Calculated properties

Task: estimate the PET-MAD-S 1.6 (machine-learned potential) result for Pd3PtTe4 in C2/m.
Answer: volume per atom 22 Å³/atom

Task: estimate the PET-OMat-S+D3(BJ) (machine-learned potential) result for AlBNP in Pmc21 (+1.5% biaxial strain in the (100) plane).
Answer: volume per atom 12 Å³/atom

Q: What does PBEsol give for Ca2Pb3Bi2O2 in P-4m2?
A: The volume per atom is 26 Å³/atom.

Task: estimate the GAM result for ZrRh3B in Pm-3m.
Answer: volume per atom 14 Å³/atom

Task: estimate the HISS result for In6Ir in P4/mmm.
Answer: volume per atom 24 Å³/atom

Task: estimate the rev-vdW-DF2 result for ZnCu2SiS2Se2 in Fmm2.
Answer: volume per atom 20 Å³/atom

Q: What does HSE06 give for CsKHgO2 in I4mm?
A: The volume per atom is 26 Å³/atom.

Task: estimate the r²SCAN result for L12 Pt3In in Pm-3m.
Answer: volume per atom 16 Å³/atom
When Pt3In (Pm-3m) is measured, the volume is 15.86 Å³/atom (diffraction).

Q: What does r2SCAN+D3(BJ)-ATM give for K2RbIrH6 in Fm-3m?
A: The volume per atom is 15 Å³/atom.

Q: What does LDA give for GaLuB2O6 in R-3?
A: The volume per atom is 10 Å³/atom.

Q: What does rSCAN give for IrAsTe in Pmn21 (-2% biaxial strain in the (100) plane)?
A: The volume per atom is 20 Å³/atom.

Task: estimate the mBEEF result for Ga3NiLa in I4mm.
Answer: volume per atom 18 Å³/atom

Task: estimate the r²SCAN result for TaV2C2 in Immm.
Answer: volume per atom 11 Å³/atom

Q: What does vdW-DF2 give for CoTeI in Pmmn (at 1 GPa)?
A: The volume per atom is 29 Å³/atom.

Q: What does PET-MAD-S 1.6 (machine-learned potential) give for B3Al2P4As in R3m?
A: The volume per atom is 15 Å³/atom.

Q: What does HSEsol give for ZrHf3CN2 in I4mm?
A: The volume per atom is 13 Å³/atom.

Q: What does HSE06 give for ZnAu2Sc2In3 in P-4m2?
A: The volume per atom is 20 Å³/atom.

Q: What does MACE-MPA-0 (machine-learned potential) give for SnAl2BaO6 in R-3?
A: The volume per atom is 15 Å³/atom.

Q: What does PBEsol give for magnesium boron nitride (Mg3BN3) in P63/m?
A: The volume per atom is 10 Å³/atom.
Experiment gives Mg3BN3 (P63/mmc) a volume of 12.46 Å³/atom (diffraction).

Task: estimate the PBEsol result for Pb5GeTe6 in C2/m.
Answer: volume per atom 32 Å³/atom

Q: What does MACE-MPA-0 (machine-learned potential) give for NbSiAs in P4/nmm (-3% biaxial strain in the (110) plane)?
A: The volume per atom is 16 Å³/atom.
As measured, unstrained NbSiAs (P4/nmm) has a volume of 16.04 Å³/atom (diffraction).

Task: estimate the MACE-MPA-0+D3(BJ) (machine-learned potential) result for Ca6Se3S2 in C2/m.
Answer: volume per atom 26 Å³/atom

Q: What does PBEsol+D3 give for RbHS in P21/m?
A: The volume per atom is 25 Å³/atom.

Task: estimate the PBEsol result for Tl2PdF6 in Fm-3m.
Answer: volume per atom 17 Å³/atom